Calculated properties

AlPtMnNb [F-43m, cubic] by r2SCAN+rVV10 -> theoretical bandgap 0.00 eV
ordered In0.5Ga2.5BP4 [R3m, rhombohedral] by PET-OMat-S (machine-learned potential) -> G_Hill 49.10 GPa, Hill-averaged Young's modulus 122.8 GPa, C11 142.3 GPa, C12 47.33 GPa, C13 43.01 GPa, C33 194.5 GPa
InRuNbSc [P4mm, tetragonal] by r2SCAN -> cell length a 3.084 Å, lattice parameter c 7.865 Å, mass density 7.854 g/cc, average nearest-neighbor distance 2.805 Å, shortest Nb nearest-neighbour distance 2.683 Å, longest Nb bond length in the first coordination shell 2.683 Å
VPb2ScO6 [P4/mmm, tetragonal] by PET-OMat-S (machine-learned potential) -> lowest q = 0 optical phonon frequency ν_opt (minus sign if imaginary) -411.5 cm-1
Hg3PbTe4 [P-43m, cubic] by r2SCAN (remark: without LO-TO splitting) -> highest optical phonon frequency at Γ 118 cm-1
NiPt3MoSi7 [Pmm2, orthorhombic] by vdW-DF2 -> density of electronic states g(E) within roughly 0.4 eV on either side of the Fermi level 0.493 states/eV per atom
wolframite-type NbGaO4 by MACE-MPA-0 (machine-learned potential) -> volume 11.1 A^3/atom [lab value: NbGaO4 (C2): volume = 12.59 Å³/atom (diffraction)]
Al4B3P3As4 [R3m] by PBEsol -> effective mass of electrons 0.32 m0